- IrPtGeSi (P21/m): DFT (LDA) density of states N(E) averaged over approximately EF ± 0.2 eV 0.154 states/eV per atom
- L12 Pd3Sn(111) surface (Pm-3m), film 13.8 angstroms in thickness: CHGNet 0.3.0 (machine-learned potential) specific surface energy 0.6 J/m²
- rock-salt NaBr (Fm-3m), neutral Na vacancy, 32-atom cell, Na-rich: PBE+D3 (remark: doubtful: it includes the strain energy of another functional's geometry) defect formation energy 4.6 eV
- Li2ZrTeO6 (R3), neutral Te-site vacancy, 40-atom host supercell, chemical potentials taken from the elemental phases: DFT-PBEsol (remark: doubtful: it includes the strain energy of another functional's geometry) defect formation energy 14.6 eV
- Si3C2Ge (P21), As substituting for Ge, 1 in 4: DFT-PBEsol density of states N(E) averaged over approximately EF ± 0.4 eV 0.190 states/eV per atom
- InGa2Al2Sb5(11-20) surface (R3m), film 4.4 angstroms in thickness: DFT-PBEsol electron affinity 3.8 eV
- TiSTe, neutral Te-on-Ti antisite in a sheet, under +3% of biaxial strain in its plane, 36-atom cell, from the pure elements: MACE-MPA-0 (machine-learned potential) defect formation energy 3.5 eV
- L10 NiPt (P4/mmm): rev-vdW-DF2 density of states N(E) averaged over approximately EF ± 0.2 eV 1.565 states/eV per atom, mean magnitude of the group velocity on the Fermi surface 3.179 10⁵ m/s, spin polarization near the Fermi level -38.31 %, largest single-site spin moment (m_max) 0.655 μB [experiment: Ni0.5Pt0.5 (alloy, Fm-3m): ordered moment 0.28 μB (for Ni, magnetic diffuse neutron scattering)]
- ScInN2(110) surface (P4/mmm), film 9.1 angstroms in thickness: revPBE electron affinity 3.6 eV
- HfZrN2 (P-6m2), (11-20) surface, 6.3 Å film: vdW-DF-C09 vacuum work function 3.3 eV
- Ni3Fe, slab model of the (111) surface, ≈8 Å thick, Ni → Co substitution at the outermost Ni sites: DFT-PBE vacuum work function 5.0 eV
- Zn4SSe2Te(11-20) surface (P3m1), film 4.0 angstroms in thickness: HSE06@PBE calculated electronic band gap 3.8 eV
- HgPSe3 (C2/c), two-dimensional structure, thickness 1 layer: PBE+D3(BJ) calculated smallest valence-to-conduction band gap at the same k-point 1.271 eV
- Sr2AuC(001) surface (Cmcm), film 12.5 angstroms in thickness: MACE-MPA-0 (machine-learned potential) specific surface energy 0.4 J/m²
- Pb5S4Te(010) surface (C2/m), film 8.6 angstroms in thickness: DFT-r2SCAN electron affinity 3.3 eV
- delta-HfN(001) surface, film 11.2 angstroms in thickness: DFT-PBEsol density of states N(E) averaged over approximately EF ± 0.2 eV 0.313 states/eV per atom
- orthorhombic tridymite (SiO2) (C2221), (110)-oriented surface, film 4.4 angstroms in thickness: HSE06@PBE calculated smallest valence-to-conduction band gap at the same k-point 7.402 eV [experiment: bulk SiO2 (P42/mnm): optical gap 8.75 eV (single crystal, 290 K, optical absorption threshold)]
- Na2LiSn (P63/mmc): PET-OMat-S (machine-learned potential) formation energy -0.2 eV atom⁻¹
- YSc7In4N12 (I4mm): DFT-r2SCAN formation energy -1.4 eV atom⁻¹
- In4BAs2Sb3 (Cm): PW91 density of states N(E) averaged over approximately EF ± 0.4 eV 0.095 states/eV per atom
- Cs2HfF6 (P-3), neutral Cs-site vacancy, 27-atom host supercell, chemical potentials taken from the elemental phases: revPBE (remark: doubtful: it includes the strain energy of another functional's geometry) defect formation energy 6.5 eV
- In2PAs (R3m): SevenNet-l3i5+D3(BJ) (machine-learned potential) mean atomic volume 27 A^3/atom
- PbBi (Fm-3m): DFT-PBEsol formation energy 0.1 eV atom⁻¹
- Cs2TiPCl(11-20) surface (P-6m2), film 4.3 angstroms in thickness: DFT-PBEsol specific surface energy 0.3 J/m²